Computed values

Experimentally, SnO2 (P42/mnm) has a shear modulus of 101.8 GPa (single crystal, average of measured elastic constants).
Task: estimate the DFT-PBEsol result for SnO₂ (P4₂/nmc) (remark: doubtful: the cell is unstable against strain in DFT).
Answer: c11 274.1 GPa, c12 249.6 GPa, c13 75.94 GPa, c33 211.4 GPa, c44 -16.21 GPa and G_VRH 27.18 GPa

Task: estimate the PET-MAD-S 1.6 (machine-learned potential) result for BaCdF₂Cl₂ (R3̄m).
Answer: c11 23.45 GPa, c12 62.32 GPa, c13 36.73 GPa, c33 41.02 GPa and c44 17.62 GPa

Task: estimate the PET-MAD-S 1.6 (machine-learned potential) result for ω-Nb (P6/mmm).
Answer: c11 229.0 GPa, c12 142.9 GPa, c13 72.37 GPa, c33 347.1 GPa and c44 -15.44 GPa

Q: What does PET-OMat-S (machine-learned potential) give for MoCoAl₄ (R3̄m) (remark: doubtful: it relaxed to a cell whose proportions differ from the given one's by over 8%)?
A: The c11 is 100.9 GPa, the c12 is 105.0 GPa, the c13 is 112.4 GPa, the c33 is 165.5 GPa and the c44 is 105.5 GPa.

Task: estimate the MACE-MPA-0 (machine-learned potential) result for HfZrRuN₃ (P3̄m1).
Answer: c11 368.8 GPa, c12 246.0 GPa, c13 188.4 GPa, c33 294.7 GPa and c44 -80.63 GPa

Q: What does PBE+D3(BJ) give for ZnSnO₂ (P4mm) (remark: doubtful: the cell is unstable against strain in DFT)?
A: The c11 is 90.72 GPa, the c12 is 84.06 GPa, the c13 is 9.23 GPa, the c33 is 20.13 GPa and the c44 is -5.27 GPa.

Task: estimate the SevenNet-0 (machine-learned potential) result for Cs₂CuAsBr₆ (Fm3̄m).
Answer: c11 -3.17 GPa, c12 36.23 GPa and c44 10.71 GPa

Task: estimate the PET-OMat-S (machine-learned potential) result for FePt (Pm-3m) (on the lattice of FeCo).
Answer: c11 351.8 GPa, c12 642.5 GPa and c44 292.6 GPa